Calculated properties

## rhombohedral Ba4HfO6 (R-3c)
DFT (r2SCAN) results
remark: without LO-TO splitting
highest phonon wavenumber at q = 0 (without LO–TO splitting): 583 cm-1

## monoclinic Sr2Al2SiO7 (P2_1)
DFT (r2SCAN) results
remark: without LO-TO splitting
highest phonon wavenumber at q = 0 (without LO–TO splitting): 1004 cm-1

## monoclinic KNO2 (P2_1/c)
DFT (r2SCAN) results
remark: without LO-TO splitting
highest phonon wavenumber at q = 0 (without LO–TO splitting): 1358 cm-1

## monoclinic C5H8ClN3 (C2/m)
r²SCAN+rVV10 results
remark: without LO-TO splitting
highest phonon wavenumber at q = 0 (without LO–TO splitting): 3588 cm-1

## monoclinic Bi2OF4 (C2/c)
r²SCAN+rVV10 results
remark: without LO-TO splitting
highest phonon wavenumber at q = 0 (without LO–TO splitting): 530 cm-1

## triclinic Li2NiW2O8 (P-1)
r²SCAN+U results
remark: without LO-TO splitting
highest phonon wavenumber at q = 0 (without LO–TO splitting): 917 cm-1
experiment: highest zone-centre phonon = 915 cm⁻¹ (powder, infrared absorption)

## tetragonal Rb2CuFe(CN)6 (I4/mmm)
DFT (r2SCAN) results
remark: has imaginary modes; without LO-TO splitting
highest phonon wavenumber at q = 0 (without LO–TO splitting): 2210 cm-1

## orthorhombic NiFeO(PO4) (Pnma)
r²SCAN+U results
remark: without LO-TO splitting
highest phonon wavenumber at q = 0 (without LO–TO splitting): 1123 cm-1

## LiScF4 (I41/a)
DFT (r2SCAN) results
remark: without LO-TO splitting
highest phonon wavenumber at q = 0 (without LO–TO splitting): 528 cm-1

## orthorhombic CuSO4 (Pnma)
DFT (r2SCAN) results
remark: without LO-TO splitting
highest phonon wavenumber at q = 0 (without LO–TO splitting): 1194 cm-1
experiment: highest zone-centre phonon = 1195 cm⁻¹ (powder, Raman)

## 1T-RhTe2
r²SCAN+rVV10 results
remark: without LO-TO splitting
highest phonon wavenumber at q = 0 (without LO–TO splitting): 193 cm-1

## α-EuB2O4
DFT (r2SCAN) results
remark: without LO-TO splitting
highest phonon wavenumber at q = 0 (without LO–TO splitting): 1574 cm-1

## LiZnP (F-43m)
DFT (r2SCAN) results
remark: without LO-TO splitting
highest phonon wavenumber at q = 0 (without LO–TO splitting): 377 cm-1
experiment: highest zone-centre phonon = 363 cm⁻¹ (Raman scattering)

## monoclinic NbS2Cl2 (C2/m)
r²SCAN+rVV10 results
remark: without LO-TO splitting
highest phonon wavenumber at q = 0 (without LO–TO splitting): 599 cm-1

## CdSe (P63/m)
r²SCAN+rVV10 results
remark: without LO-TO splitting
highest phonon wavenumber at q = 0 (without LO–TO splitting): 222 cm-1

## triclinic La2MgRhO6 (P-1)
DFT (r2SCAN) results
remark: has imaginary modes; without LO-TO splitting
highest phonon wavenumber at q = 0 (without LO–TO splitting): 696 cm-1